Simulation summary

1. rock salt PbSe in Fm-3m: HSE calculated energy band gap 0.79 eV; vs measured: band gap = 0.27 eV (halite)
2. chalcopyrite ZnGeAs2, (001) plane strained biaxially by +1.2%: r²SCAN lattice parameter along the a axis 5.741 Å, cell parameter along the c axis 11.08 Å, crystal density 5.237 g/cm^3, nearest-neighbor distance averaged over all atoms 2.454 Å, shortest Ge–neighbor distance in the first coordination shell 2.450 Å, longest Ge bond length in the first coordination shell 2.450 Å; vs measured: unstrained ZnGeAs2 (I-42d): density = 5.26 g/cm³ (298 K, pycnometry); unstrained ZnGeAs2 (chalcopyrite, I-42d): a = 5.672, c = 11.153 Å (298 K)
3. Cd5S3Te2 in I-4m2, uniaxially strained by -1.5% along [001]: revPBE0 calculated energy band gap 2.13 eV; vs measured: CdS0.6Te0.4 (alloy): optical gap = 1.54 eV (film, direct allowed transition, Tauc plot)
4. beta-GaAlO3: r²SCAN average distance d_avg from Ga to the 4 nearest atoms 1.967 Å, average distance d_avg from Al to the 4 nearest atoms 1.770 Å
5. ZnNaRbF6 in P312, lattice fixed to that of RbNaHgF6: r²SCAN (remark: doubtful: a missing or small moment may come from starting with too little spin, or none; without LO-TO splitting) highest-frequency Γ mode without LO–TO splitting 473 cm-1
6. Al6As5N in P31m: B1WC calculated energy band gap 1.62 eV
7. KMg2Cd2P3 in R-3m: HSE calculated energy band gap 1.39 eV
8. Al2CuRu in R3m: HSE (remark: without LO-TO splitting) highest-frequency Γ mode without LO–TO splitting 356 cm-1
9. In2AlN2As in P3m1: AM05 cell volume per atom 17.7 Å3/atom
10. Al2CaO4 in P6322: HSE enthalpy of formation -3.03 eV atom⁻¹; vs measured: Al2CaO4 (orthorhombic): formation enthalpy = -2326 kJ/mol
11. K3GeSe3 in C2/m, under biaxial strain of -3.6% in the (010) plane, other dimensions fixed: r²SCAN0 calculated minimum direct energy gap 3.860 eV
12. antiperovskite Sr3PbO in Pm-3m, +1% biaxial strain in the (110) plane: vdW-DF2 cell volume per atom 29.9 Å3/atom; vs measured: unstrained Sr3PbO (Pm-3m): volume = 27.32 Å³/atom (diffraction)
13. TiZn in P4/mmm: r²SCAN cell volume per atom 15.2 Å3/atom
14. Ga4BNP4 in R3m: r²SCAN (remark: without LO-TO splitting) highest-frequency Γ mode without LO–TO splitting 723 cm-1
15. wurtzite ZnSe, uniaxially strained by -0.5% along [11-20]: r²SCAN ⟨ε⊥⟩ 0.143 %
16. TaNbTiC3 in Imm2: r²SCAN DOS near EF (about ±0.2 eV) 0.303 states/eV per atom, Drude plasma energy ħω_p averaged over directions 6.421 eV, ⟨ρλ⟩ (orientational average) 9.111 10⁻¹⁶ Ω m²